Simulation summary

compound  symmetry  experimental value  theory  remark  result
barium aluminum germanide (BaAl3Ge)  P4/mmm  -  r²SCAN  -  net magnetization 0.00 Bohr magnetons per atom
cesium praseodymium bromide (CsPrBr4)  P4/nbm  -  HSE06  4f levels left out  calculated Eg^dir 3.75 eV
B2 Co5 Ge1 Zr2  P4/mbm  -  r²SCAN  -  largest local moment 0.85 μB; magnetic polarization J 0.00 T; absolute spin polarisation at the Fermi level 0.00 %; energy gain of the FM state over the most stable alternative spin configuration -14 meV per magnetic atom
Ti4Au3N2  P63/mmc  -  r²SCAN  -  cell volume per atom 13.9 Å³/atom
LaYS4  P21  -  rev-vdW-DF2  -  enthalpy of formation -1.95 eV atom⁻¹
rock salt AgF  Fm-3m  band gap = 2.8 eV (4.8 K)  HSE06  -  calculated band gap 1.36 eV
Cs5SbTe4O4F26  P1  -  r²SCAN  -  net magnetization 0.00 Bohr magnetons per atom
Mg8MoCd7Sn15BAs32  P1  -  r²SCAN+rVV10  -  largest local moment 1.76 μB; magnetic polarization J 0.00 T; energy gain of the FM state over the most stable alternative spin configuration -2 meV per magnetic atom
Bi4 Ge1 S8  F-43m  -  r²SCAN  -  net magnetization 0.00 Bohr magnetons per atom
Al2 Ge1 S4  P-3m1  -  r²SCAN+D4  -  K0 39 GPa
As2 S7  Imm2  -  r²SCAN+rVV10  -  K0 15 GPa
CdI2-type SiS2  -  -  the study of doping limits (r²SCAN+rVV10, against HSE06's band edges)  -  p-type Fermi-level pinning energy above the valence-band maximum 0.18 eV; upper limit of the Fermi level under n-type doping, measured down from the CBM -1.08 eV